When LiIO3 (P63) is calculated with HISS, the computed band gap is 5.9 eV. Measurements on it find a band gap of 4.0 eV (room-temperature experimental gap).

When Ir2PtNi (I-4m2, tetragonal) (biaxially strained by -0.75% in the (001) plane) is calculated with TPSS, the computed band gap is 0.0 eV.

We ran HSE06 hybrid DFT on LuRu2Ga2B (P4/mmm, tetragonal) and found that its computed band gap is 0.0 eV.

When Ta3CrRu4 (Im-3m) (on the lattice of V3CrRu4) is calculated with PBEsol+DMFT, the computed band gap is 0.0 eV.